First-principles data

* Ba2Mg2BiSbH2 (space group P4mm), 1 + 1 superlattice: HSE06 hybrid DFT E_f -0.79 eV/atom
* HfAuIn (space group F-43m): RPA@r2SCAN E_f -0.40 eV/atom
* VCoNiSi3 (space group R3m, rhombohedral): mBEEF (remark: doubtful: it includes the strain energy of another functional's geometry) E_f -0.40 eV/atom
* Sc4As2BiSb (space group R-3m, rhombohedral), (1,1) superlattice: HSE06 hybrid DFT (remark: doubtful: it includes the strain energy of another functional's geometry) E_f -1.28 eV/atom
* Ta4Nb2Mo3W3 (space group R-3m, rhombohedral), (2,2) superlattice: PET-OMAD-S (machine-learned potential) E_f 0.05 eV/atom
* NaLiPbGeBr3Cl3 (space group R3, rhombohedral), (2,2) superlattice: r2SCAN meta-GGA E_f -1.39 eV/atom
* Ta3W3Au2 (space group R-3, rhombohedral), (2,2) superlattice: PET-OMAD-S (machine-learned potential) E_f 0.11 eV/atom
* CoAuCuIn (space group P4_2/mmc, tetragonal): HSE06 hybrid DFT (remark: not the ground state; doubtful: it includes the strain energy of another functional's geometry) E_f 0.25 eV/atom
* Ge4N4SO (space group Cm, monoclinic): DFT (PBEsol) (remark: doubtful: two programs disagree under PBEsol) E_f -0.44 eV/atom
* HfSnTe4 (space group P3m1, trigonal), (2,2) superlattice: MACE-MPA-0 (machine-learned potential) (remark: doubtful: it relaxed to a cell whose proportions differ from the given one's by over 8%) E_f -0.49 eV/atom
* AlB2-type CrB2: BEEF-vdW (remark: doubtful) E_f -0.34 eV/atom [measured: formation enthalpy = -31 kcal/mol (C32, hexagonal)]
* Nb2Te2Se (space group C2/m): DFT (PBEsol) E_f -0.63 eV/atom
* Nb2Ir3Ru3 (space group P-3m1, trigonal), (2,2) superlattice: HSE06 hybrid DFT (remark: doubtful: it includes the strain energy of another functional's geometry) E_f -0.50 eV/atom
* HfTiSeTe3 (space group Pm, monoclinic): r2SCAN+D3(BJ) E_f -1.02 eV/atom
* BaCaSi4 (space group P6/mmm, hexagonal), (1,1) superlattice: HSE06 hybrid DFT E_f -0.29 eV/atom
* Zn2SiGeP4 (space group Pm), 1 + 1 superlattice: MACE-MPA-0 (machine-learned potential) E_f -0.20 eV/atom
* Cu2Zn2Ge (space group P-3m1, trigonal): MACE-MPA-0 (machine-learned potential) E_f 0.02 eV/atom
* tetragonal CaSi2: DFT (PBEsol) E_f -0.42 eV/atom [measured: CaSi2 (R-3m): formation enthalpy = -113 kJ/mol, or -0.392 eV per atom (give or take 0.017, at 298 K, from vapour pressures by Knudsen effusion)]
* W4Ni (space group I4/m, tetragonal): r2SCAN meta-GGA (remark: doubtful: it includes the strain energy of another functional's geometry) E_f 0.24 eV/atom
* CaIrPtSiGe (space group Pmm2, orthorhombic), (1,1) superlattice: r2SCAN meta-GGA E_f -0.91 eV/atom
* CsAg2BrCl2 (space group Cmcm, orthorhombic): DFT (PBEsol) E_f -0.96 eV/atom
* CaF2-type PtAl2: DFT (PBEsol) E_f -0.88 eV/atom [measured: formation enthalpy = -252 kJ/mol (quoted from the de Boer and Pretorius compilations)]
* HgGeBiSb (space group P-4, tetragonal), (2,2) superlattice: TPSS (remark: doubtful: it includes the strain energy of another functional's geometry) E_f 0.17 eV/atom
* BaMgCoGa2 (space group P4/mmm, tetragonal): WC (remark: doubtful: it includes the strain energy of another functional's geometry) E_f -0.32 eV/atom